Simulation summary

Ir4As3Se5 (R3) by r2SCAN+rVV10 (remark: the magnetic order is undecided) => largest atomic moment 0.12 μB, magnetisation 0.01 T, size of the spin polarisation at Fermi level 44 %, lead of parallel spins over the best other order 0.2 meV per magnetic atom
Li59AuNb12O60 (P2/m) by hybrid DFT (HSE06) => calculated band gap with spin-orbit coupling 3.19 eV
triclinic BaMg$_{3}$Ga$_{2}$Ge$_{2}$O$_{10}$Cl$_{2}$ (P$\bar{1}$, triclinic) by a search for surface states (r2SCAN) => calculated part of the gap that surface states fill 0.08 eV, calculated reach of filled surface states into the gap 0.00 eV, calculated reach of empty surface states into the gap 0.08 eV
Be2GeSiAs4 (I-4), (211) surface by DFT (r2SCAN) => surface energy 1.04 J/m²
Ca4Al6O12(O2) (R3m) by hybrid DFT (HSE06) => volume 14.6 Å³ per atom
monoclinic GeTa$_{2}$O$_{6}$ (Cc, monoclinic) by r2SCAN+rVV10 => density 7.72 g/cm³, energy above competing phases 37 meV/atom, cohesive energy 6.92 eV/atom
monoclinic C$_{2}$F$_{4}$ (P2$_{1}$/c, monoclinic) by DD-RSH-CAM => calculated excess of the least direct gap over the band gap by DD-RSH-CAM 0.00 eV
tetragonal TiNiCu (I4mm, tetragonal) by DFT (r2SCAN) => net moment 0.00 μB per atom
orthorhombic KZnSiO$_{2}$(BO$_{3}$) (P2$_{1}$2$_{1}$2$_{1}$, orthorhombic) by hybrid DFT (HSE06) => calculated band gap 5.52 eV
LaRu3Si2 (P6/mmm) by DFT (r2SCAN) => volume 16.7 Å³ per atom [measured: LaRu3Si2 (P63/m): volume = 16.55 Å³/atom (diffraction)]
Hf3C2S2 (R-3m) by DFT (r2SCAN) => shear modulus 49 GPa, Young's modulus 119 GPa
L12 Ag3Au (Pm-3m), (110) surface by DFT (r2SCAN) => surface energy 1.07 J/m²
monoclinic Ag$_{23}$InS$_{8}$Br$_{8}$(101) surface (C2, monoclinic) by DFT (r2SCAN) => surface energy 0.20 J/m²
Ca2As7I (P213), (210) surface by DFT (r2SCAN) (remark: perhaps lowered by a distortion) => surface energy 0.26 J/m²
tetragonal Sc$_{2}$P$_{3}$N$_{7}$(201) surface (P$\bar{4}$2$_{1}$m, tetragonal) by DFT (r2SCAN) => surface energy 1.81 J/m²
Cu2I6Th (C2/m, monoclinic) by r2SCAN+rVV10 => net moment 0.00 μB per atom
monoclinic TlSbO$_{2}$(010) surface (C2/c, monoclinic) by DFT (r2SCAN) (remark: on (010), nearest to O) => barrier to splitting gaseous H2O in r2SCAN 0.39 eV, barrier to splitting adsorbed H2O in r2SCAN 0.57 eV, transition-state energy for splitting H2O in r2SCAN 0.39 eV
tetragonal FeCoB(101) surface (P4/mbm, tetragonal) by DFT (r2SCAN) => work function 4.34 eV
orthorhombic RbZrTi$_{4}$NbSi$_{10}$As$_{2}$ (Pmm2, orthorhombic) by DFT (r2SCAN) => bulk modulus 103 GPa
orthorhombic NaVO$_{3}$ (Pbcn, orthorhombic) by DFT (r2SCAN) => shear modulus 21 GPa, Young's modulus 53 GPa
tetragonal TiAlGe (P4/nmm, tetragonal) by DFT (r2SCAN) => net moment 0.00 μB per atom
orthorhombic Cs$_{2}$TeO$_{4}$ (Pnma, orthorhombic) by r2SCAN+rVV10 => energy of formation -1.58 eV per atom
hexagonal ordered Ba$_{0.2}$Sr$_{0.8}$O (P6$_{3}$/mmc, hexagonal) by hybrid DFT (HSE06) => calculated least direct gap 4.61 eV
cubic Ba$_{2}$TiSnO$_{6}$ (Fm$\bar{3}$m, cubic) by DFT (r2SCAN) => shear modulus 108 GPa, Young's modulus 267 GPa